Simulation summary

Formula, Symmetry, System, Functional, Remark, Result, experiment
Li4Co3Sn3Sb2O16, Cm, -, r²SCAN+rVV10, -, quadrupole coupling of ¹²¹Sb 0.79 mm/s, -
MgCrB4, Pbam, -, PBEsol, -, net moment 0.00 μB/atom, -
ThRhSi3, I4mm, -, r2SCAN, -, density 7.93 g/cm³; energy above competing phases -15 meV/atom; cohesive energy 5.91 eV/atom; states at Fermi level 0.31 per eV per atom, -
Ba2CdAs2, Cmc21, -, r2SCAN, -, density 5.42 g/cm³; energy above competing phases -70 meV/atom; cohesive energy 3.34 eV/atom, -
tetragonal Zr5Zn4, "I4/mmm, No. 139", -, r2SCAN, -, net moment 0.00 μB/atom, -
orthorhombic HfTi2Sn, "Cmcm, No. 63", -, G0W0 from r²SCAN, -, lifetime of electrons at 2 eV by G0W0 4.1 fs; inelastic mean free path of electrons at 2 eV by G0W0 0.8 nm; inelastic mean free path of electrons at 5 eV by G0W0 0.3 nm; lifetime of holes at 2 eV by G0W0 3.3 fs; inelastic mean free path of holes at 2 eV by G0W0 0.79 nm, -
triclinic Tl3GeTe3, "P-1, No. 2", -, HSE06, -, "least vertical distance from the electrons' band to the next, near its edge, in HSE06, up to 5 eV 0.14 eV", -
K4BeP2, R-3m, -, HSE06, -, lattice thermal conductivity along a at 300 K by the Boltzmann equation in HSE06 1.32 W/(m K); lattice thermal conductivity along b at 300 K by the Boltzmann equation in HSE06 1.32 W/(m K); lattice thermal conductivity along c at 300 K by the Boltzmann equation in HSE06 1.13 W/(m K); free path beyond which half of the heat is carried at 300 K by the Boltzmann equation in HSE06 10.7 nm; mean lattice thermal conductivity with one isotope of each element at 300 K by the Boltzmann equation in HSE06 1.26 W/(m K); share of the heat-carrying phonons' scattering that is by four-phonon collisions at 300 K by the Boltzmann equation in HSE06 13.2 %, -
orthorhombic ZrMoMn, "Cmcm, No. 63", -, r2SCAN, -, density 7.87 g/cm³; energy above competing phases 54 meV/atom; cohesive energy 4.95 eV/atom; states at Fermi level 0.76 per eV per atom, -
tetragonal In5Se8(001) surface, "P-42m, No. 111", -, r²SCAN+rVV10, -, work function 6.21 eV, -
cubic strontium titanate, "Pm-3m, No. 221", -, r²SCAN+rVV10, -, calculated band gap 2.27 eV, band gap = 3.2 eV (bulk)
trigonal Li2SnN2, "P-3m1, No. 164", -, HSE06, -, net moment 0.00 μB/atom, -
rhombohedral gallium germanium telluride, "R-3m, No. 166", -, r²SCAN+D4, -, volume 27.8 Å³/atom, -
rhombohedral MgFe2PdO6, "R3, No. 146", -, HSE06, -, energy of formation -1.50 eV/atom, -
trigonal BiSb2S3, "P-3m1, No. 164", -, rev-vdW-DF2, -, net moment 0.00 μB/atom, -
monoclinic CrFe2As6, "P2/m, No. 10", -, r2SCAN, -, volume 16.0 Å³/atom, -
Sn2Te3, Pnma, -, r2SCAN, -, energy of formation -0.18 eV/atom, -
fluorite cadmium fluoride, -, -, HSE06, -, calculated least direct gap 5.80 eV; calculated band gap with spin-orbit coupling 5.20 eV, "smallest direct gap = 8.4 eV, band gap = 8.0 eV (approximate)"
PtSbTe, P213, -, r²SCAN+rVV10, -, "spin polarisation of the current, negative for the minority spin 0.00 %; root-mean-square Fermi velocity 6.06 10⁵ m/s; lowest plasma frequency of any direction 4.03 eV; resistivity times mean free path 19.0 10⁻¹⁶ Ω m²; resistivity times mean free path, along the best axis 19.0 10⁻¹⁶ Ω m²; resistivity times mean free path, along the worst axis 19.0 10⁻¹⁶ Ω m²", -
tetragonal Na2BeSnS4, "I-4, No. 82", -, HSE06, -, calculated least direct gap 3.53 eV; density 2.77 g/cm³; energy above competing phases 22 meV/atom, -
cubic Co21Ge2B6, "Fm-3m, No. 225", -, r2SCAN, -, energy of formation -0.11 eV/atom, -
AcAgSe2, P21/c, (11-1) surface, r2SCAN, -, surface energy 0.49 J/m2, -
orthorhombic Au3In(001) surface, "Pmmn, No. 59", -, r2SCAN, -, surface energy 0.61 J/m2, -
Bi2TiO5, Cmc21, -, Boltzmann equation in r²SCAN, -, "share of the lattice thermal conductivity that is tunnelling between modes at 300 K by the Boltzmann equation in r2SCAN 35.28 %; ratio of the best direction's lattice thermal conductivity to the worst's at 300 K by the Boltzmann equation in r2SCAN 1.40; lattice thermal conductivity in its worst direction at 300 K by the Boltzmann equation in r2SCAN 1.12 W/(m K); mean width of the phonons, as a share of their frequency, at 300 K by the Boltzmann equation in r2SCAN 6.02 %; mean lattice thermal conductivity in r2SCAN at 300 K 1.34 W/(m K)", -
SrPbO2, P21/m, -, r²SCAN+rVV10, -, density 7.04 g/cm³; energy above competing phases 27 meV/atom; cohesive energy 4.79 eV/atom, -
orthorhombic Ca2BN2F, "Pnma, No. 62", -, r2SCAN, -, energy of formation -2.10 eV/atom, -
monoclinic CoPd5, "C2/m, No. 12", -, r2SCAN, -, volume 14.5 Å³/atom, -
tetragonal sodium alanate, "I4_1/a, No. 88", -, HSE06, -, calculated band gap 5.78 eV, -
NdZnSbO, P4/nmm, -, HSE06, 4f levels left out, calculated least direct gap 0.86 eV, -
orthorhombic Ca3Al4O9, "Cmm2, No. 35", -, HSE06, -, volume 12.6 Å³/atom, -
rhombohedral Ag6ScF12, "R-3, No. 148", -, HSE06, -, calculated band gap 0.22 eV, -
B-type Sc2O3, C2/m, -, r2SCAN, -, calculated band gap 4.05 eV, Sc2O3 (Ia-3): band gap = 6.0 eV (approximate)